hexagonal RbZnP [P6₃/mmc] by HSEsol -> volume 25.6 Å³/atom
orthorhombic Gd₂B₃C₂ [Cmmm] by r2SCAN -> density of states within about 0.4 eV of the Fermi level 0.257 states/eV per atom, spin polarisation near the Fermi level 0.33 %, largest spin moment on one atom 6.987 μB
tetragonal NiPdSi [P4/nmm] by PBEsol -> density of states within about 0.4 eV of the Fermi level 0.179 states/eV per atom
trigonal ZnCdC₂N₄ [P3̄m1], superlattice, 3/3 stacking by BEEF-vdW -> mean electron effective mass 0.66 m_e
Ti6TeS [Amm2], 1 + 1 superlattice by PET-OMAD-S (machine-learned potential) -> bulk modulus 127 GPa
orthorhombic RbO [Cmce] by PBEsol -> formation energy -1.09 eV/atom; vs experiment: Rb2O2 (Immm): formation enthalpy = -472 kJ/mol (298 K)
tetragonal BeHgGe₂As₄ [I4̄] by r2SCAN -> formation energy -0.09 eV/atom
orthorhombic MoWGe₄ [Cmmm], superlattice, 1/1 stacking by LDA -> density of states within about 0.4 eV of the Fermi level 0.266 states/eV per atom
orthorhombic RbKO₂ [Aem2], superlattice, 1/1 stacking by r2SCAN -> median energy of the optical transitions 10.12 eV
hexagonal Ir₄GaSn₂Pb [P6̄m2], superlattice, 1/1 stacking by PET-OMat-S (machine-learned potential) -> bulk modulus 146 GPa
orthorhombic BaSrMg₆Ag₄ [Pmmm], superlattice, 1/1 stacking by r2SCAN -> volume 24.7 Å³/atom
BiSeI [P63mc] by HSE06+D3(BJ) -> calculated band gap 2.01 eV; vs experiment: BiSeI (Pnma): optical gap = 1.32 eV (light polarised E perpendicular to c)
SnAu [P6/mmm], 3 + 3 superlattice by PBEsol -> calculated band gap 0.00 eV; vs experiment: SnAu (B8_1, P63/mmc): band gap = 0 eV (a metal, no gap)
Lu2SbAs [R-3m] by HSE06 -> formation energy -1.44 eV/atom
hexagonal La₂NiCuAs₂ [P6̄m2] by SevenNet-l3i5 (machine-learned potential) -> elastic constant C44 30.57 GPa, highest zone-centre vibration of the computed cell 185.3 cm⁻¹, Poisson's ratio (Hill average) 0.344, longitudinal speed of sound in a polycrystal 4.108 km/s, transverse speed of sound in a polycrystal 2.001 km/s, elastic Debye temperature 241.7 K
Sr3Pb3Sn2O2 [R-3m], 2 + 2 superlattice by SevenNet-0 (machine-learned potential) -> formation energy -0.99 eV/atom
rock salt ZnTe by PET-OMat-S (machine-learned potential) -> volume 24.2 Å³/atom; vs experiment: ZnTe (F-43m): volume = 28.22 Å³/atom (diffraction)
tetragonal Mg₄S₂SeTe [P4̄m2] by r2SCAN -> calculated band gap 2.17 eV
orthorhombic Fe₂Ni₅Pd₅ [Pmmm], superlattice, 1/1 stacking by r2SCAN -> mean distance from Pd to its 12 nearest neighbours 2.635 Å
orthorhombic Cu₁₀InPb [Pmmm] by r2SCAN -> density of states within about 0.4 eV of the Fermi level 0.272 states/eV per atom
tetragonal Ta₄AuGa [I422] by r2SCAN -> density of states within about 0.4 eV of the Fermi level 0.562 states/eV per atom
Ti2W2S5Se3 [Cm] by GAM -> density of states within about 0.4 eV of the Fermi level 0.540 states/eV per atom
Mg2CrMoN4 [P-6m2], 1 + 1 superlattice by r2SCAN -> density 5.733 g/cm³, mean distance to the nearest neighbour 2.080 Å, lattice constant a 2.856 Å, lattice constant c 10.35 Å, mean distance from Mo to its 6 nearest neighbours 2.100 Å, mean distance from Cr to its 6 nearest neighbours 2.030 Å
hexagonal Ti₂CuAl₃ [P6̄m2] by r2SCAN -> volume 15.2 Å³/atom
LaYAs2Te2 [P21/m], 2 + 2 superlattice by r²SCAN0 (remark: doubtful) -> calculated band gap 0.33 eV
HfTiCu3 [P4mm], 1 + 1 superlattice by r2SCAN (remark: doubtful: it includes the strain energy of another functional's geometry) -> formation energy -0.13 eV/atom
Ir2Pb3 [P-3m1] by AM05 -> density of states within about 0.4 eV of the Fermi level 0.498 states/eV per atom
tetragonal FrCsPtH₂ [I4mm], superlattice, 1/1 stacking by vdW-DF2 -> volume 29.5 Å³/atom
Co2CuAl2 [I4mm] by PBEsol -> density of states within about 0.4 eV of the Fermi level 0.615 states/eV per atom
tetragonal W₂RuAg [P4/mmm] by rVV10 -> calculated band gap 0.00 eV
Zr2Ta2SeSTe6 [P3m1], 1 + 1 superlattice by M06-SX -> density of states within about 0.4 eV of the Fermi level 0.316 states/eV per atom
cubic Ti₃Ag [Pm3̄n] by r2SCAN -> formation energy 0.02 eV/atom